Simulation summary

Rh (space group No. 194)
functional: PBEsol
atomic volume: 13.7 Å^3/atom
measured: Rh (Fm-3m): volume 13.75 Å³/atom (diffraction)

PbSn2Si (space group No. 25)
functional: PET-OMat-S (machine-learned potential)
arithmetic mean of the Voigt and Reuss shear moduli: 18.55 GPa
aggregate Young's modulus Y (VRH): 47.82 GPa

Nb3TaAs2P2 (space group No. 8), uniaxial strain ε = -0.8% along [010]
functional: HSE06
computed electronic band gap: 0.00 eV

AlB3N4 (space group No. 38)
functional: LDA
electron effective mass m*: 0.86 m₀

AlB7P8 (space group P-6m2), at 3 GPa
functional: GFN1-xTB (tight binding)
remark: doubtful: so small a gap may close between the k-points
computed electronic band gap: 0.02 eV

HgCd5S2Se4 (space group No. 156)
functional: PBE
computed electronic band gap: 0.22 eV

Co2FeCrP2 (space group No. 189)
functional: PBE
atomic volume: 11.0 Å^3/atom

Fe2P-type BaCl2, uniaxial strain ε = -1% along [0001]
functional: CHGNet 0.3.0 (machine-learned potential)
strain energy E_s: 0.200 meV/atom
uniaxial normal stress (compression negative): -0.214 GPa

YB4 (space group No. 127)
functional: LDA
atomic volume: 9.8 Å^3/atom
measured: volume 10.16 Å³/atom (diffraction)

InS (space group No. 194), at 1.5 GPa
functional: LDA (VWN)
remark: doubtful: it includes the strain energy of another functional's geometry
enthalpy relative to the C2/m phase: 233.8 meV/atom

SnTiSi2O8 (space group No. 71), with the lattice vectors of SnGeSi2O8
functional: PBEsol
remark: doubtful
electron effective mass m*: 1.90 m₀

ordered GaSb0.5As0.5 (space group No. 115), -1.5% isotropic strain within the (100) plane
functional: LDA
remark: doubtful: the gap is so narrow that the bands may be crossed or inverted
computed lowest direct band-gap energy E_dir: 0.100 eV
measured: unstrained GaSb0.5As0.5 (alloy, F-43m): band gap 0.81 eV